{"formula": "Fe4S3Te", "sg": "P4mm", "xc": "DFT (LDA)", "calculated band gap [eV]": 0.00}
{"formula": "InPO3", "sg": "R3m", "case": "+1.5% uniaxial strain along [11-20], other dimensions held", "xc": "MS2", "calculated band gap [eV]": 1.14}
{"formula": "In2NP", "sg": "P-3m1", "xc": "DFT-r2SCAN", "calculated band gap [eV]": 0.00}
{"formula": "cadmium gallium oxide", "sg": "R3m", "case": "shear strain of +4.5% between the [1-100] and [0001] directions", "xc": "HSE06@PBE", "calculated band gap [eV]": 2.99, "observed": "unstrained CdGa2O4 (Fd-3m): band gap 3.5 eV (powder, diffuse reflectance)"}
{"formula": "rock-salt zinc(II) oxide", "sg": "Fm-3m", "xc": "HSEsol", "calculated band gap [eV]": 2.58, "observed": "ZnO (phase not stated): band gap 3.35 eV (bulk, listed as optical band gap)"}
{"formula": "gamma-dimagnesium silicate", "case": "+2% [001] uniaxial strain, lateral dimensions fixed", "xc": "DFT-PBEsol", "calculated band gap [eV]": 4.70, "observed": "unstrained Mg2SiO4 (forsterite, Pnma): band gap 7.8 eV"}
{"formula": "Al2AsSb", "sg": "R3m", "case": "P = 2 GPa", "xc": "GW (G0W0@PBEsol)", "calculated band gap [eV]": 1.32}
{"formula": "monoclinic hafnium dioxide", "xc": "HSE06@PBE", "calculated band gap [eV]": 5.86, "observed": "band gap 6.0 eV (monoclinic, approximate)"}
{"formula": "Ga2AlN3", "sg": "P6_3mc", "case": "shear strain of +3.38% between the [0001] and [11-20] directions", "xc": "PBE+D4", "calculated band gap [eV]": 2.45, "observed": "Ga2AlN3 (alloy, P63mc): band gap 4.09 eV (film, photoluminescence peak)"}
{"formula": "beta-MoSi2", "sg": "P6222", "case": "+3% biaxial strain in the (0001) plane", "xc": "DFT-r2SCAN", "calculated band gap [eV]": 0.16}
{"formula": "MgMnOS", "sg": "Cm", "xc": "DFT-PBEsol", "calculated band gap [eV]": 0.27}
{"formula": "MgAgCu", "sg": "Imma", "case": "uniaxial strain ∥ [010]: -2%", "xc": "DFT-PBEsol", "calculated band gap [eV]": 0.00}